Simulation summary

We ran a learned potential, at 300 K with vibrations, on a structure that the potential relaxed and DFT didn't on LaRh5Pd2In9 (Amm2) and found that its volume at 300 K with vibrations by a learned potential is 18.90 Å³ per atom.
We ran DFT (r2SCAN) on L-Mg₂NF and found that its volume is 10.9 Å³/atom. In experiments on it, the volume is 11.00 Å³/atom (diffraction).
We ran r²SCAN+rVV10 on α-GaGeTe and found that its density is 5.38 g/cm³ and its energy above competing phases is -2 meV/atom. Measurements on it find a density of 5.3 g/cm³ (rhombohedral, directly measured, below X-ray density).
We ran DFT (r2SCAN) on Na₅BiO₅ (C2/m, No. 12) and found that its electronic permittivity by r2SCAN is 3.50.
We ran DFT (r2SCAN) on NbOBr₂ (C2, No. 5) and found that its density is 4.62 g/cm³, its energy above competing phases is -46 meV/atom and its cohesive energy is 4.76 eV/atom.
When CaCd₃ (Pm3̄m, No. 221) (wavelength: 532, thickness: 10) is calculated with DFT-PBEsol, the chroma C* is 6, the share of sunlight that a flat surface absorbs is 13 %, the transmittance of daylight through a film 10 nm thick is 44 %, the width of the hyperbolic range of photon energy is 0.00 eV and the contrast of the reflectance between polarisations at 532 nm is 0 points.
When YPaS₂ (R3̄m, No. 166) is calculated with DFT (r2SCAN), the formation energy is -1.98 eV/atom.
We ran r²SCAN+rVV10 on Ge2TeSe (Cm) and found that its magnetic moment is 0.00 μB/atom.
When HfSiS (P4/nmm, No. 129) is calculated with r²SCAN+rVV10, the volume is 16.5 Å³/atom. As measured, HfSiS (P4/nmm) has a volume of 16.52 Å³/atom (diffraction).
We ran DFT (r2SCAN) on MgTl₃ (Pm3̄m, No. 221) and found that its formation energy is 0.04 eV/atom.
When SrPd₃Zn₂ (P6/mmm, No. 191) is calculated with DFT (r2SCAN), the formation energy is -0.68 eV/atom.
When GaSbO₄ (Cmmm, No. 65) is calculated with DFT (r2SCAN), the density-of-states mass of the electrons is 0.25 mₑ, the electron mass in the lightest direction is 0.22 mₑ, the electron mass in the heaviest direction is 0.30 mₑ, the electrons' distance to the next band at their edge is 4.24 eV, the density-of-states mass of the holes is 1.45 mₑ and the hole mass in the lightest direction is 1.09 mₑ.
We ran PBEsol with the coupling to phonons on MgZrHg₆ (Fm3̄m, No. 225) and found that its Sommerfeld coefficient γ is 17.58 mJ/(mol K²).
We ran r²SCAN with the coupling to phonons on Na₂PdZnH₆ (Fm3̄m, No. 225) and found that its Sommerfeld coefficient γ in r2SCAN is 3.73 mJ/(mol K²).
We ran DFT (r2SCAN) on LiGaF₃ (P3̄1m, No. 162) (temperature: 300) and found that its share of the heat-carrying phonons' scattering that is by four-phonon collisions at 300 K by the Boltzmann equation in r2SCAN is 10 % and its free path beyond which half of the heat is carried at 300 K by the Boltzmann equation in r2SCAN is 23.9 nm.
We ran DFT (r2SCAN) on LuNiPb (F-43m) and found that its magnetic moment is 0.00 μB/atom.
We ran DFT (r2SCAN) on K₂NaInP₂ (Ibam, No. 72) (remark: without LO-TO splitting) and found that its highest zone-center phonon is 269 cm-1.
When KNa₂Sb (Fm3̄m, No. 225) is calculated with DFT (r2SCAN), the formation energy is -0.59 eV/atom.
We ran DFT (r2SCAN) on Ag3CuI3Br (R3m) and found that its electronic permittivity by r2SCAN is 4.90.
When KLiSO₄ (P31c, No. 159) is calculated with DFT (r2SCAN), the volume is 14.1 Å³/atom. As measured, KLiSO4 (P63) has a volume of 14.12 Å³/atom (diffraction).
We ran PBEsol, at 300 K with vibrations on NdRu₂B₂ (Fddd, No. 70) and found that its volume at 300 K with vibrations by PBEsol is 14.62 Å³ per atom.
When Th2Pb (I4/mmm) is calculated with anisotropic Eliashberg theory in r²SCAN, the superconducting temperature by anisotropic Eliashberg theory in r2SCAN is 0.1 K.
When hexagonal Laves phase ZrAl₂ is calculated with DFT (r2SCAN), the phonon-limited resistivity at 300 K along the best direction in r2SCAN is 28.02 μΩ cm, the ratio of the highest to the lowest resistivity by direction in r2SCAN is 1.45, the phonon-limited resistivity at 77 K by Ziman's formula in r2SCAN is 3.73 μΩ cm, the rise of the phonon-limited resistivity with temperature at 300 K in r2SCAN is 0.39 % per K, the Drude lifetime of the electrons at 300 K is 31.6 fs and the plasma energy in r2SCAN is 2.09 eV.
We ran DFT (r2SCAN) on Li3PdH4 (P-6m2) and found that its magnetic moment is 0.00 μB/atom.
We ran r²SCAN+rVV10 on CsIF (I4/mmm, No. 139) and found that its density is 4.66 g/cm³, its energy above competing phases is 6 meV/atom and its cohesive energy is 3.01 eV/atom.
We ran DFT (r2SCAN) on Rb₃Lu₂(AsO₄)₃ (C2, No. 5) and found that its energy above competing phases is 30 meV/atom.
We ran DFT (r2SCAN) on Li₂Sb (P6̄2m, No. 189) and found that its volume is 19.6 Å³/atom. Experiment gives Li2Sb (P-62c) a volume of 19.83 Å³/atom (diffraction).
We ran DFT (r2SCAN) on LiGe (I4₁/amd, No. 141) and found that its volume is 15.7 Å³/atom. In experiments on LiGe (I41/a), the volume is 17.23 Å³/atom (293 K, diffraction).
We ran r²SCAN+rVV10 on Na₂InSn (Pmmm, No. 47) and found that its magnetic moment is 0.00 μB/atom.
When LiZr₃P₄ (I4/mmm, No. 139) is calculated with DFT-PBEsol, the logarithmic mean energy of the phonons that couple is 22.5 meV, the London penetration depth without defects is 56 nm, the coherence length without defects is 5190 nm and the product of λ and the phonons' mean square energy is 266 meV².
When Ag11Sb5Si6Te22 (C2) is calculated with r²SCAN+rVV10, the magnetic moment is 0.00 μB/atom.
We ran hybrid DFT (HSE06) on Ra₂MgCl₆ (Fm3̄m, No. 225) and found that its volume is 26.8 Å³/atom.